DFT results

compound; space group; case; measured; method; calculated lowest direct band-gap energy E_dir [eV]
wurtzite aluminum nitride; P6_3mc; -1% isotropic strain within the (0001) plane; unstrained AlN (P63mc): band gap 6.02 eV; PBE; 4.258
InGaN2; P-4m2; -; In0.5Ga0.5N (alloy, wurtzite, P63mc): band gap 1.75 eV (film, 295 K, optical absorption); HSE06@PBE; 1.350
Sc2GaAlN4; P3m1; -; -; PBE; 2.678
CdAlGaS4; P2; +2% uniaxial strain along [100]; -; HSE06@PBE; 3.346
alpha-mercuric iodide; -; -; band gap 2.13 eV; LDA; 0.892
h-BN; P63/mmc; -; BN (hexagonal (layered), P63/mmc): smallest direct gap 6.42 eV (film, 300 K, photocurrent excitation spectroscopy); optB88-vdW; 3.525
LuScSi2O7; C2; shear strain of +3.6% between the [010] and [001] directions; -; HSEsol; 6.616
Ga2AlSb3; P3m1; -; -; WC; 0.196
SnSi3; P-4m2; shear strain of +2.4% between the [001] and [100] directions; -; GW (G0W0@PBE); 0.900
ScAgO2; R3m; -; -; PBEsol; 1.935
Hf4Sn2SiGeO16; Pmmm; -1% uniaxial strain along [010]; -; PBEsol; 1.743
platinum disulfide; -; two-dimensional structure; -; PBEsol; 1.937
2H-tungsten disulfide; P6_3/mmc; at 0.5 GPa; WS2 (P63/mmc) at ambient pressure: smallest direct gap 1.98 eV (300 K, A exciton transition energy, exciton binding not added); LDA (VWN); 1.786
Ba2ZrTiO6; P4/mmm; +2.4% [110] uniaxial strain, lateral dimensions fixed; -; HSE06; 3.250
ZnGePAs; I2_12_12_1; +2% [010] uniaxial strain, lateral dimensions fixed; -; GLLB-SC; 0.866
alpha-CsCl; Pm-3m; -; band gap 8.2 eV; PBE; 5.475